Calculated properties

HSE06 hybrid DFT run on YAl3C3 [P63/mmc, No. 194] finished: calculated largest energy gap near the Fermi level = 0.620 eV, calculated occupied-unoccupied gap = 0.620 eV
HSE06 hybrid DFT run on Ga12Al9Ge2P19 [P3, No. 143], far configuration finished: calculated largest energy gap near the Fermi level = 1.900 eV, calculated occupied-unoccupied gap = 0.000 eV
HSE06 hybrid DFT run on zircon-type ScVO4 [I41/amd, No. 141], tellurium substituting for vanadium, 1/8 substitution finished: calculated largest energy gap near the Fermi level = 2.547 eV, calculated occupied-unoccupied gap = 1.655 eV, M_tot per cell = 1 μB, max. atomic spin moment m_s = 0.162 μB; vs measured: undoped ScVO4 (I41/amd): optical gap = 3.49 eV (77 K, lowest band of the luminescence excitation spectrum)
HSE06 hybrid DFT run on BaAg2SiSTe3 [P1, No. 1], neutral sulfur-on-tellurium antisite (site 2 of 3), periodic cell with 32 atoms finished: calculated largest energy gap near the Fermi level = 1.317 eV, calculated occupied-unoccupied gap = 1.317 eV
HISS run on InAlPSb [R3m, No. 160] finished: calculated largest energy gap near the Fermi level = 0.504 eV, calculated occupied-unoccupied gap = 0.504 eV
HSE06 hybrid DFT run on Sc4InAlN6 [P2/m], neutral Sc vacancy (site 1 of 2), 24-atom cell finished: calculated largest energy gap near the Fermi level = 2.248 eV, calculated occupied-unoccupied gap = 0.000 eV
HSE06 hybrid DFT run on Al2TaNbO8 [Cm, No. 8], neutral vacant aluminum site (site 1 of 2), periodic cell with 36 atoms finished: calculated largest energy gap near the Fermi level = 2.809 eV, calculated occupied-unoccupied gap = 1.896 eV, M_tot per cell = 3 μB, max. atomic spin moment m_s = 0.764 μB
sX-LDA run on CaBi2TiO6 [R3, No. 146] finished: calculated largest energy gap near the Fermi level = 4.056 eV, calculated occupied-unoccupied gap = 4.056 eV
r2SCAN meta-GGA run on GaAl2PSb2 [Cm, No. 8], silicon substituting for phosphorus, 1/6 substitution finished: calculated largest energy gap near the Fermi level = 1.027 eV, calculated occupied-unoccupied gap = 0.000 eV
LC-ωPBE run on FrCdCl3 [Pm-3m, No. 221] finished: calculated largest energy gap near the Fermi level = 8.299 eV, calculated occupied-unoccupied gap = 8.299 eV
HSE06 hybrid DFT run on PbTi2SnO6 [Amm2, No. 38], neutral tin self-interstitial, periodic cell with 30 atoms finished: calculated largest energy gap near the Fermi level = 0.842 eV, calculated occupied-unoccupied gap = 0.802 eV
HSE06 hybrid DFT run on NaCaVO4 [Cmcm, No. 63], tungsten substituting for vanadium, 1/4 substitution finished: calculated largest energy gap near the Fermi level = 3.949 eV, calculated occupied-unoccupied gap = 0.000 eV, M_tot per cell = 1 μB, max. atomic spin moment m_s = 0.409 μB
r2SCAN meta-GGA run on In5GaP6 [P3m1, No. 156] finished: calculated largest energy gap near the Fermi level = 0.837 eV, calculated occupied-unoccupied gap = 0.837 eV
DD-PBE0 run on NaBiZr2O6 [R3, No. 146], antimony substituting for bismuth, 1/4 substitution finished: calculated largest energy gap near the Fermi level = 4.844 eV, calculated occupied-unoccupied gap = 4.844 eV
HSEsol run on Sr2CrTaO6 [I4/m, No. 87] (remark: not the ground state) finished: calculated largest energy gap near the Fermi level = 3.591 eV, calculated occupied-unoccupied gap = 3.591 eV, max. atomic spin moment m_s = 2.555 μB
GGA-PBEsol run on TiGeO4 [P2/c, No. 13] finished: calculated largest energy gap near the Fermi level = 2.298 eV, calculated occupied-unoccupied gap = 2.298 eV
HSE06 hybrid DFT run on pyrite-type SiN2 finished: calculated largest energy gap near the Fermi level = 6.869 eV, calculated occupied-unoccupied gap = 6.869 eV
optB88-vdW run on MgZn5S4Se2 [Cm, No. 8], indium substituting for zinc (site 4 of 5), 1/10 substitution finished: calculated largest energy gap near the Fermi level = 1.301 eV, calculated occupied-unoccupied gap = 0.000 eV
r²SCAN-L run on Nd2Pt2O7 [Fd-3m, No. 227] finished: calculated largest energy gap near the Fermi level = 0.946 eV, calculated occupied-unoccupied gap = 0.946 eV
HSE06 hybrid DFT run on Cd3ZnSe2Te2 [Amm2], Sb substituting for Te, 1 in 8 finished: calculated largest energy gap near the Fermi level = 0.955 eV, calculated occupied-unoccupied gap = 0.000 eV
HSE06 hybrid DFT run on epsilon-In2S3, silicon substituting for indium, 1/12 substitution finished: calculated largest energy gap near the Fermi level = 0.970 eV, calculated occupied-unoccupied gap = 0.000 eV; vs measured: undoped In2S3 (I41/amd): band gap = 2.12 eV (powder, optical characterisation)
TPSSh run on PbSe2 [I4/mcm], Mg substituting for Pb, 1 in 8 finished: calculated largest energy gap near the Fermi level = 0.411 eV, calculated occupied-unoccupied gap = 0.411 eV
vdW-DF-cx run on Cd5Hg2ZnS8 [P1], neutral Hg-on-Cd antisite (site 3 of 5), 32-atom cell finished: calculated largest energy gap near the Fermi level = 0.764 eV, calculated occupied-unoccupied gap = 0.764 eV
DFT-LDA run on Zn4HfSnO8 [P2/m] finished: calculated largest energy gap near the Fermi level = 1.698 eV, calculated occupied-unoccupied gap = 1.698 eV
DD-r²SCANH run on LiLa2FeO6 [R-3, No. 148], cadmium substituting for iron, 1/4 substitution (remark: not the ground state) finished: calculated largest energy gap near the Fermi level = 0.995 eV, calculated occupied-unoccupied gap = 0.000 eV, M_tot per cell = 10 μB, max. atomic spin moment m_s = 2.677 μB
B1WC run on K4CdBi2 [R-3m, No. 166], neutral vacant cadmium site, periodic cell with 28 atoms (remark: doubtful) finished: calculated largest energy gap near the Fermi level = 0.661 eV
r2SCAN meta-GGA run on Ag2HgI4 [I-4, No. 82], neutral mercury-on-silver antisite (site 1 of 2), periodic cell with 35 atoms finished: calculated largest energy gap near the Fermi level = 0.876 eV, calculated occupied-unoccupied gap = 0.080 eV; vs measured: Ag2HgI4 (I-4): band gap = 2.45 eV (nanostructure, diffuse reflectance)
r2SCAN meta-GGA run on stannite Cu2ZnGeSe4, lithium substituting for zinc, 1/4 substitution finished: calculated largest energy gap near the Fermi level = 0.278 eV, calculated occupied-unoccupied gap = 0.000 eV; vs measured: undoped Cu2ZnGeSe4 (I-4): band gap = 1.38 eV (powder, diffuse reflectance)
HSE06 hybrid DFT run on KNa2Cu3P2 [R-3m, No. 166], neutral interstitial hydrogen atom, periodic cell with 32 atoms finished: calculated largest energy gap near the Fermi level = 0.235 eV, calculated occupied-unoccupied gap = 0.000 eV
DFT-LDA run on KYGeS4 [P21, No. 4], tellurium substituting for sulfur (site 3 of 4), 1/16 substitution finished: calculated largest energy gap near the Fermi level = 1.993 eV, calculated occupied-unoccupied gap = 1.993 eV; vs measured: undoped KYGeS4 (P21): band gap = 3.15 eV
r2SCAN meta-GGA run on Rb2PdHg2Cl8 [C2/m, No. 12], selenium substituting for chlorine (1-fold site), 1/16 substitution finished: calculated largest energy gap near the Fermi level = 0.921 eV, calculated occupied-unoccupied gap = 0.921 eV
GGA-PBEsol run on Ba2OsBiO6 [R-3, No. 148] (remark: not the ground state) finished: calculated largest energy gap near the Fermi level = 0.214 eV, calculated occupied-unoccupied gap = 0.214 eV